fergusonite LaNbO4 (C2/c)
functional: DFT-PBE
calculated band gap: 3.67 eV
expt.: band gap = 4.35 eV (monoclinic fergusonite, powder, UV-vis diffuse reflectance)

tetragonal ZrAl (P4/mmm)
functional: DFT-PBEsol
volume: 18.8 Å³ per atom